Calculated properties

Compound, Space group, Case, Method, Remark, Theoretical E_g [eV], measured
half-Heusler ZrCoAs, -, -, GW (G0W0 from PBEsol), -, 1.40, -
rhombohedral LiAgTa₂O₆, R3, under biaxial strain of -1.5% in the (0001) plane, PBEsol, -, 2.12, -
monoclinic AlIn₂GaN₄, Cm, +2.25% shear deformation between [010] and [100], GW (G0W0 from PBE), -, 1.33, -
tetragonal LiAlO₂, P4₁2₁2, under biaxial strain of +1% in the (001) plane, PBE, -, 4.72, -
tetragonal BiScO₃, P4mm, at 8 gigapascals, PBEsol, -, 1.27, -
rock-salt SnSb, Fm3̄m, +2% uniaxial strain parallel to [111], optB86b-vdW, -, 0.00, "unstrained SnSb (phase not stated): band gap 0 eV (a metal, no gap)"
AlNbAs₂Br₂, -, atomically thin sheet, PBE+SOC, -, 0.47, -
MgZnSeTe, R3m, -, LDA, -, 0.00, -
monoclinic InCu₇O₄, C2/m, -, PBE+U, -, 0.68, -
trigonal InGaSe₂, P3m1, -, LDA, -, 0.19, -
cubic AgCl, F4̄3m, -, B3LYP, -, 2.56, AgCl (Fm-3m): band gap 3.2 eV (indirect)
tetragonal Eu₃In₂O₅F₂, I4/mmm, in the unit cell of Ba₃In₂O₅F₂, HSE03, -, 0.00, -
cubic PbTiO3, Pm-3m, -, WC, -, 1.59, -
trigonal Hf₃VS₈, P3̄m1, under biaxial strain of +2% in the (0001) plane, LDA+U, -, 0.00, -
orthorhombic TiGeO₄, Cmmm, -, GW (G0W0 from PBE), -, 2.73, -
hexagonal AlBP₂, P6̄m2, -, PBE+D3, -, 0.85, -
rhombohedral Li₈PbO₆, R3̄, -, HSE06@PBE, -, 3.76, -
IrCo2, C2/m, -, PBE, -, 0.00, -
Pr2CdTiO6, Fm-3m, -, PBEsol+U, -, 0.00, -
SnGeTe2, R-3m, -, HSE06@PBE, -, 0.48, -
tetragonal CaSrTi₂O₆, P4mm, under biaxial strain of -3% in the (001) plane, PBE, -, 1.79, -
trigonal BeZnO₂, P3m1, under biaxial strain of +0.75% in the (0001) plane, GW (G0W0 from PBE), -, 4.08, -
monoclinic BiSbSe₃, Cm, -, HSE06, "doubtful: the step to a band edge, which was taken from another method's bands, may not hold here", 0.53, -
tetragonal In₂PN, P4̄m2, -, LAK, -, 0.00, -
zinc-blende CdS, F-43m, +0.75% biaxial strain in the (110) plane, PBE0, -, 2.55, "unstrained CdS (sphalerite, F-43m): band gap 2.4 eV"
trigonal HfCrN₂, P3m1, -, PBE, -, 0.00, -
monoclinic Sn₃GeO₄, P2₁, under biaxial strain of -3% in the (010) plane, rev-vdW-DF2, -, 1.34, -
trigonal TaWMo, P3m1, -, r2SCAN, -, 0.00, -
4H-SiC, P63mc, +1.5% biaxial strain in the (0001) plane, PW91, -, 2.23, "unstrained SiC (4H polytype, P63mc): band gap 3.26 eV"
orthorhombic AgNS₂, Imm2, -, r²SCAN+D3(BJ), -, 0.00, -
tetragonal NiY₂O₄, I4/mmm, -, WC, -, 0.00, -
rhombohedral Nb₄WSi₅, R3̄m, -, rev-vdW-DF2, -, 0.00, -